{"formula": "KUAu₂Sb₂", "sg": "P3̄m1, #164", "xc": "r2SCAN+rVV10", "atomic volume [Å³ per atom]": 28.1}
{"formula": "TmCuW₂O₈", "sg": "P2/c, #13", "xc": "r2SCAN", "atomic volume [Å³ per atom]": 11.9, "lab value": "volume 12.11 Å³/atom (diffraction)"}